Calculated properties

HfGeO4 (space group P-4m2) by LDA (remark: doubtful: it includes the strain energy of another functional's geometry) => formation energy -2.7 eV/atom
zinc blende BP, -3% strain along [110], no Poisson relaxation by HSE06@PBE => calculated band gap 1.7 eV; vs measured: unstrained BP (F-43m): band gap 2.0 eV (300 K)
MoVS₂Te₂ (space group P3m1, no. 156) by LDA (remark: doubtful: it includes the strain energy of another functional's geometry) => formation energy -0.7 eV/atom
Hf4CN2 (space group Cmme) by r²SCAN => formation energy -1.5 eV/atom
AuGaSe2 (space group P3m1) by MACE-MPA-0 (machine-learned potential) => elastic constant C44 6.48 GPa, Poisson's ratio (Hill average) 0.422, longitudinal speed of sound in a polycrystal 2.878 km/s, transverse speed of sound in a polycrystal 1.057 km/s, elastic Debye temperature 120.1 K
Sr₂HfSnO₆ (space group Fm3̄m, no. 225), pressurized to 6 GPa by MACE-MPA-0 (machine-learned potential) => volume 13 Å³/atom
Sr₂CoO₂Br₂ (space group I4/mmm, no. 139) by PBE+D3(BJ) => volume 19 Å³/atom
Al₄PAsSb₂ (space group P3m1, no. 156) by GGA-PBEsol (remark: doubtful: the gap is so narrow that the bands may be inverted) => mean electron effective mass 0.21 m_e
In3AlNSb3 (space group Pmm2), +1% biaxial strain in the (001) plane by GGA-PBE => volume 29 Å³/atom
CdCrSi (space group C2, no. 5) by SevenNet-l3i5 (machine-learned potential) => volume 18 Å³/atom
Ta₂VC₃ (space group C2/c, no. 15) by SCAN (remark: doubtful: it includes the strain energy of another functional's geometry) => formation energy -0.6 eV/atom
In₂Al₂PBi₃ (space group Pmm2, no. 25) by MACE-MPA-0+D3(BJ) (machine-learned potential) => volume 31 Å³/atom